Computed values

Crystal; Space group; System; Theory; Remark; Mean atomic volume [Å³ per atom]; experiment
SbAlPAs; P-4m2; -; LDA; -; 25.3; -
ZnSiAs2; R3m; -; r2SCAN; -; 21.8; -
RhFe₂Ta; I4/mmm, tetragonal; -; HSEsol; doubtful: it relaxed to a cell whose proportions differ from the given one's by over 8%; 13.9; -
orthorhombic lanthanum tantalate; -; +3% biaxial strain in the (100) plane; r2SCAN; -; 14.3; unstrained LaTaO4 (Cmc21): volume = 13.72 Å³/atom (diffraction)
In₃PO₇; R3m, rhombohedral; -; PET-OMat-S (machine-learned potential); -; 14.5; -
CsBr3; R-3m; -; r2SCAN; -; 38.2; -
AuNaSe₂; C2/m, monoclinic; -; PBEsol; -; 25.8; AuNaSe2 (P21/c): volume = 23.74 Å³/atom (diffraction)
AlIn₂GaN₄; Cmmm, orthorhombic; -; r2SCAN; -; 11.2; -
iron monoboride; P6̄m2, hexagonal; +0.75% biaxial strain in the (11-20) plane; MS-PBEl; -; 8.1; unstrained FeB (Pnma): volume = 8.23 Å³/atom (300 K, diffraction)
IrCoTi₂La; Cmcm, orthorhombic; -; PBEsol; -; 18.2; -
alpha-molybdenum trichloride; C2/m, monoclinic; -; BEEF-vdW; -; 24.4; volume = 22.22 Å³/atom (diffraction)
tiemannite (mercury selenide); -; -; PBEsol+D3(BJ); -; 28.1; volume = 28.15 Å³/atom (diffraction)
B₇N₅P₂; I4̄m2, tetragonal; -; MACE-MPA-0 (machine-learned potential); doubtful: it relaxed to a cell whose proportions differ from the given one's by over 8%; 7.4; -
RaCd2Sb2; P-3m1; -; PBEsol; -; 32.7; -
ordered MgS₀.₂₅Se₀.₇₅; Pm3̄m, cubic; -; r2SCAN; -; 19.7; -
orthorhombic tridymite (SiO2); C2221; -2% uniaxial strain along [001]; HSE06; -; 15.1; unstrained SiO2 (C2221): volume = 15.08 Å³/atom (diffraction)
15R-silicon carbide; R3m, rhombohedral; +0.8% uniaxial strain along [11-20]; Tersoff (force field); -; 10.4; unstrained SiC (P3m1): volume = 10.33 Å³/atom (diffraction)
Pb₂CdS₃; Immm, orthorhombic; -0.8% biaxial strain in the (001) plane; WC; -; 23.8; -
Ag₃SO₄F; P4̄3m, cubic; at 4 GPa; HISS; -; 13.3; -
pirquitasite (silver zinc tin sulfide); I4̄, tetragonal; -; HISS; -; 23.0; -
PbGe3; Cmcm; -; r2SCAN; -; 27.2; -
silver aluminum selenide; P3m1, trigonal; -; HSE06; -; 21.4; AgAlSe2 (I-42d): volume = 23.83 Å³/atom (diffraction)
ZrLiRb₂OF₅; I4mm, tetragonal; -; r2SCAN+D3(BJ)-ATM; -; 15.0; -
α-platinum dioxide; P3̄m1, trigonal; -; SCAN+rVV10; -; 11.3; -
In₂Ni₂Sb; P3̄m1, trigonal; -; r2SCAN; -; 18.0; -
TlLi₃; Fm3̄m, cubic; -0.5% biaxial strain in the (111) plane; r2SCAN; -; 18.2; unstrained TlLi3 (Fm-3m): volume = 18.55 Å³/atom (diffraction)
Sn₃Si₂Ge; Imm2, orthorhombic; -1% biaxial strain in the (001) plane; PET-OMat-S+D3(BJ) (machine-learned potential); -; 27.2; -
Pb4AtI7; Cm; -; r2SCAN+rVV10; -; 42.7; -
GaCdAsSe; R3m, rhombohedral; -; r2SCAN; -; 25.5; -
K4AuICl2; P2/m; -; MACE-MPA-0 (machine-learned potential); -; 37.4; -
Zn₃PdY₃Si₂; P6̄2m, hexagonal; -; r2SCAN; -; 19.2; -
Mg₅AgLa; P4/mmm, tetragonal; -; r2SCAN+SOC; -; 25.6; -